First-principles data

When MnFeO2 (I-42d) is calculated with r2SCAN+U, the volume is 12.8 Å³ per atom.
We ran r2SCAN+rVV10 on tetragonal CuAu3Ga2Al2Te8 (P-4, #81) and found that its volume is 28.9 Å³ per atom.
When hexagonal ordered MgSe0.75S0.25 (P63/mmc, #194) is calculated with r2SCAN+rVV10, the volume is 23.5 Å³ per atom.
When orthorhombic Hf2Al3 (Fdd2, #43) is calculated with r2SCAN, the volume is 17.9 Å³ per atom.
We ran HSE06 on Ca2ZnSiTe (R3m) (no spin) and found that its volume is 25.8 Å³ per atom.
Experimentally, Rb2PbO3 (Cmc21) has a volume of 20.34 Å³/atom (diffraction). We ran r2SCAN on Rb2PbO3 (C2/m) and found that its volume is 18.1 Å³ per atom.
We ran r2SCAN on spinel nickel germanate and found that its volume is 9.9 Å³ per atom.
We ran r2SCANh on cubic GeSi4As4 (Pa-3, #205) and found that its volume is 21.5 Å³ per atom.
When rhombohedral (NH4)2PbBiTe2F3 (R3m, #160) is calculated with r2SCAN, the volume is 15.7 Å³ per atom.
We ran r2SCAN on tetragonal SrCaHgSn (P4/nmm, #129) and found that its volume is 30.1 Å³ per atom.
We ran r2SCANh on InGa4Al5Sb8As2 (P2) and found that its volume is 28.1 Å³ per atom.
When cubic NiCu3Ga4Al4 (P-43m, #215) is calculated with r2SCAN, the volume is 15.4 Å³ per atom.
We ran r2SCAN on monoclinic Ti5C4H (C2/m, #12) and found that its volume is 10.2 Å³ per atom.
We ran r2SCAN+U on rhombohedral Mg3Ni2Mn3O8 (R-3m, #166) and found that its volume is 9.9 Å³ per atom.
When NaSrAu2Sb2 (P-3m1) is calculated with r2SCAN, the volume is 27.9 Å³ per atom.
When orthorhombic LiMgH3 (Pnma, #62) is calculated with HSE06, the volume is 9.2 Å³ per atom.